DFT results

Crystal	Symmetry	System	Functional	Remark	Result	measured
NbS5Se3Sn3	Cm	-	GGA-PBEsol	-	average volume per atom 24 Å³/atom	-
Ne	Fm-3m	at 4 GPa	HSE06+D3	-	density ρ 2.476 g/cm^3	Ne (fcc, Fm-3m) at ambient pressure: density 1.51 g/cm³
AgCr3O8	C2/m	-	GGA-PBEsol	doubtful	maximum spin magnetic moment on a single atom 2.436 μB	-
C16H8Br2N2O2	P21/c	-	MACE-MPA-0+D3(BJ) (machine-learned potential)	-	min. optical phonon freq. at Γ (imag. as negative) 39.20 cm⁻¹	-
Hg3SSnTe3	P3m1	-	SevenNet-l3i5 (machine-learned potential)	-	average volume per atom 36 Å³/atom	-
CuBeSe2	I-42d	-	HSE06	-	mean density of states in a window of roughly ±0.2 eV centred on EF 0.515 states/eV per atom	-
CrO2Sr	P4/mmm	lattice fixed to that of SrCuO2	HSE06	-	total magnetic moment per atom 1.0 μB/atom	-
Hf2In2O7	C2/m	-	r²SCAN	-	E_form -2.7 eV atom⁻¹	-
O4PbSr2	I4/mmm	-	HSE06	-	average volume per atom 16 Å³/atom	O4PbSr2 (Pbam): volume 15.47 Å³/atom (diffraction)
C3H20Cl2N2O5Pt	P-1	at 2 GPa	rVV10	doubtful: the cell isn't fully relaxed	calculated E_gap 1.8 eV	-
V2FeNi3	P4/mmm	-	HSE06	-	total magnetic moment per atom 0.6 μB/atom	-
FeNi3Pt4	P4/mmm	-	OFR2	doubtful: it includes the strain energy of another functional's geometry	E_form -0.1 eV atom⁻¹	-
AsCoPt	P4/nmm	-	HSE06	-	calculated E_gap 0.0 eV	-
half-Heusler CuMgSb	-	-1.5% (001) biaxial strain	LAK	-	average volume per atom 20 Å³/atom	unstrained CuMgSb (F-43m): volume 19.55 Å³/atom (diffraction)
CoGeMn4	Cmmm	-	HSE06	-	mean density of states in a window of roughly ±0.2 eV centred on EF 0.397 states/eV per atom; spin polarization near the Fermi level -30.98 %; maximum spin magnetic moment on a single atom 4.262 μB	-
BiLuY	P4/nmm	-	GGA-PBEsol	-	average volume per atom 28 Å³/atom	-